First-principles data

Crystal & Symmetry & System & Functional & Remark & Result & measured \\
\hline
Ru5CoNi2 & I4/mmm & - & PBEsol+DMFT & - & largest lasting moment of a d shell in the paramagnet 0.974 μB; largest instantaneous moment of a d shell 1.699 μB; mass enhancement of the quasiparticles 1.837 & - \\
GeSb6S10 & R-3m & at 1.5 GPa & r²SCAN+rVV10 & - & volume 23 Å³/atom & - \\
In3Al5N7P & P3m1 & - & DFT-r2SCAN & - & lattice constant a 3.292 Å; lattice constant c 22.40 Å; density 4.806 g/cm³; mean distance to the nearest neighbour 1.982 Å & - \\
NiCrSb2 & P6_3/mmc & - & DFT-HSE06 & not the ground state & elastic constant C13 56.97 GPa; elastic constant C33 107.1 GPa; elastic constant C44 23.17 GPa; largest spin moment on one atom 4.156 μB; Poisson's ratio (Hill average) 0.360; longitudinal speed of sound in a polycrystal 3.814 km/s & - \\
GaS & R-3m & - & DFT (LDA) & doubtful & electron effective mass 0.46 m_e & - \\
Y2NiGe3 & P6/mmm & -3% equibiaxial strain in (11-20) & DFT-r2SCAN & - & volume 19 Å³/atom & - \\
Ni2AuSn & F-43m & lattice parameters set to Ni2CuSn values & LDA (VWN) & - & density of states within about 0.2 eV of the Fermi level 0.494 states/eV per atom; mean Fermi velocity 6.987 10⁵ m/s; largest spin moment on one atom 0.000 μB & - \\
Cd3Zn3SSe5 & Cm & - & MACE-MPA-0 (machine-learned potential) & - & bulk modulus 49 GPa & - \\
Y3CoC4 & C2/m & - & DFT-r2SCAN & - & formation energy -0.4 eV/atom & - \\
Hf2Zr2Se7Te & Pm & - & MACE-MPA-0+D3(BJ) (machine-learned potential) & - & formation energy -1.3 eV/atom & - \\
PbGe3Si14C2 & Pm & +1% equibiaxial strain in (100) & N12 & - & energy relative to the unstrained cell 2.424 meV/atom; mean in-plane stress, positive in tension 2.151 GPa & - \\
La2Lu2In2O & I4/mmm & - & DFT-HSE06 & - & formation energy -1.3 eV/atom & - \\
ordered Ta0.5Nb0.5W3 & P4/mmm & - & PET-MAD-S 1.6 (machine-learned potential) & - & elastic constant C44 106.7 GPa; Poisson's ratio (Hill average) 0.283; longitudinal speed of sound in a polycrystal 4.460 km/s; transverse speed of sound in a polycrystal 2.454 km/s; elastic Debye temperature 320.5 K & - \\
Sc2GeO5 & C2/c & under uniaxial strain of -1% in the [010] direction & PET-OMat-S (machine-learned potential) & - & volume 13 Å³/atom & unstrained Sc2GeO5 (C2/c): volume = 12.69 Å³/atom (diffraction) \\
Tl2Bi2Se5 & P-3m1 & - & rev-vdW-DF2 & - & formation energy -0.3 eV/atom & - \\
Na2ZnMnCl6 & R3 & on the lattice of Na2CdMnCl6 & DFT-r2SCAN & - & magnetic moment 0.5 μB/atom & - \\
CoRhAl & F-43m & - & SOGGA & - & magnetic moment 0.7 μB/atom & - \\
SrAg2Al2 & P4/nmm & - & OFR2 & - & volume 21 Å³/atom & - \\
VRh & Pmma & - & DFT-r2SCAN & - & elastic Debye temperature 409.9 K & - \\
HfRuGe & Pnma & +1% biaxial strain in the (100) plane & optB88-vdW & - & theoretical band gap 0.0 eV & - \\
IrSnTe4 & P2/m & - & MS0 & doubtful: it includes the strain energy of another functional's geometry & formation energy -0.2 eV/atom & - \\
Ni12AlBi3 & P4/mmm & - & DFT-r2SCAN & - & volume 13 Å³/atom & - \\
CoPd3Pt3 & R3m & antiferromagnetic order between adjacent (0001) planes & DFT-r2SCAN & - & magnetic moment 0.0 μB/atom & - \\
Sn4HgSe5 & I4/m & - & PET-OMat-S (machine-learned potential) & - & volume 27 Å³/atom & - \\